When In₃PAs₂ in P3m1 is calculated with DFT (PBE), the formation energy is -0.23 eV/atom.
We ran DFT (PBE) on IrPdNi₂Si₄ in Pm (remark: doubtful: it includes the strain energy of another functional's geometry) and found that its formation energy is -0.54 eV/atom.
When ZnGeAs₂ in P4̄m2 is calculated with r2SCAN meta-GGA, the formation energy is -0.21 eV/atom. In the lab, ZnGeAs2 (I-42d) shows a formation enthalpy of -73.2 kJ/mol.
When HgGeNAs in P3m1 is calculated with DFT (PBE), the formation energy is 0.42 eV/atom.
When Cs₃ScBr₆ in Fm3̄m is calculated with DFT (PBEsol), the formation energy is -1.90 eV/atom.
We ran DFT (PBEsol) on MgCdAlGa₃O₈ in R3m and found that its formation energy is -2.18 eV/atom.
We ran DFT-LDA on zinc-blende LiF in F4̄3m and found that its formation energy is -3.06 eV/atom. When LiF (Fm-3m) is measured, the formation enthalpy is -612 kJ/mol (standard enthalpy).
We ran DFT (PBE) on La₂Mn₃Ge₅ in Ibam and found that its formation energy is -0.44 eV/atom.
When Sr₂TiSnO₆ in I4/m is calculated with r²SCAN+rVV10 (remark: doubtful: it includes the strain energy of another functional's geometry), the formation energy is -3.08 eV/atom.
When GaAl₂As₂Sb in P3m1 is calculated with r²SCAN+D4, the formation energy is -0.39 eV/atom.
When Cs₂HfF₆ in P3̄m1 is calculated with DFT (PBEsol), the formation energy is -3.49 eV/atom.
When PtNiCu₂ in R3m is calculated with MACE-MPA-0 (machine-learned potential), the formation energy is -0.03 eV/atom.
We ran DFT-LDA on a two-dimensional structure of TiSnS₂Se₂ and found that its formation energy is -0.73 eV/atom.
When BaSrZr₂O₆ in Amm2 is calculated with r2SCAN meta-GGA (remark: doubtful: it includes the strain energy of another functional's geometry), the formation energy is -3.63 eV/atom.
When YLuScAlO₆ in R3 is calculated with DFT (PBEsol), the formation energy is -3.41 eV/atom.
We ran TPSS on AgBSi in P6₃/mmc (remark: doubtful: it includes the strain energy of another functional's geometry) and found that its formation energy is 0.38 eV/atom.
We ran PBE+D3(BJ) on B₂PSb in P3m1 and found that its formation energy is 0.11 eV/atom.
When wurtzite InP in P63mc is calculated with r2SCAN meta-GGA (remark: doubtful: it includes the strain energy of another functional's geometry), the formation energy is -0.37 eV/atom. Experiment gives InP (F-43m) a formation enthalpy of -0.364 eV per atom (give or take 0.023, from red phosphorus, at 298 K, by solution calorimetry in liquid tin).
We ran MACE-MPA-0 (machine-learned potential) on Cd₃CSe in Pmmm (remark: doubtful: it relaxed to a cell whose proportions differ from the given one's by over 8%) and found that its formation energy is 0.51 eV/atom.
When RuCu₂ in Fm3̄m is calculated with DFT (PBEsol) (remark: doubtful: it includes the strain energy of another functional's geometry), the formation energy is 1.01 eV/atom.
When Ge3Sn3N8 in Pm is calculated with PET-OMat-S (machine-learned potential), the formation energy is 0.13 eV/atom.
When Mg₂ScNbO₆ in P4/mmm is calculated with MACE-MPA-0 (machine-learned potential), the formation energy is -2.51 eV/atom.
When GaTe in F4̄3m is calculated with rev-vdW-DF2, the formation energy is -0.02 eV/atom. When GaTe (C2/m) is measured, the formation enthalpy is -78 kJ/mol (298 K, calorimetry).
We ran DFT (PBE) on RhCo3 in P-6m2 and found that its formation energy is 0.05 eV/atom.